First-principles data

| crystal | space group | case | observed | method | calculated energy gap [eV] |
|---|---|---|---|---|---|
| V3Se2 | I4/mmm | - | - | hybrid DFT (HSE06) | 0.0 |
| CoLaP | I41md | under biaxial strain of +1.6% in the (001) plane, other dimensions fixed | - | hybrid DFT (HSE06) | 0.0 |
| AlNiRuNb | I-4m2 | P = 6 GPa | - | DFT (r2SCAN) | 0.0 |
| TaAu2 | P63/mmc | - | - | hybrid DFT (HSE06) | 0.0 |
| barium fluosilicate | R-3m | uniaxially strained by +1% along [0001] | - | HISS | 11.4 |
| GaZn2Rh6Hf3 | Immm | - | - | HSEsol | 0.0 |
| MgZn3O4 | Amm2 | - | Mg0.25Zn0.75O (alloy, wurtzite, P63mc): band gap 3.8 eV (film, 300 K, optical absorption) | MS0 | 1.6 |
| LuNaPo2 | R-3m | [11-20] axis strained by +2.4%, remaining dimensions unchanged | - | WC | 1.0 |
| Pb2Sn2SeTe3 | R3m | +1% biaxial strain in the (0001) plane, other dimensions held | - | r2SCAN+SOC | 0.5 |
| SnHgCu2S4 | I-42m | - | band gap 0.9 eV (powder, diffuse reflectance) | HISS | 1.4 |
| MoBa3O6 | C2/m | - | - | hybrid DFT (HSE06) | 3.4 |
| SnAg5 | P-62m | under biaxial strain of +2% in the (0001) plane, other dimensions fixed | - | DFT (r2SCAN) | 0.0 |
| Al2IrRu3Ta2 | P4mm | - | - | vdW-DF-cx | 0.0 |
| LiNbO3-type MgTiO3 | R3c | -1% uniaxial strain along [11-20] | unstrained MgTiO3 (R-3): band gap 3.7 eV (298 K) | TASK | 4.3 |
| AlGaBeSe4 | I-4 | under biaxial strain of +1.6% in the (001) plane, other dimensions fixed | - | B3LYP+SOC | 2.6 |
| Ag2MgGeS4 | I-4 | - | - | DFT (r2SCAN) | 1.7 |